DFT results

PBEsol gives rock-salt ScP (space group Fm-3m) a volume per atom of 18.1 A^3/atom. Experiment gives ScP (Fm-3m) a volume of 18.74 Å³/atom (diffraction).

MACE-MPA-0 (machine-learned potential) gives PrAs (space group Fm-3m) a volume per atom of 28.3 A^3/atom. Experimentally, it has a volume of 26.96 Å³/atom (diffraction).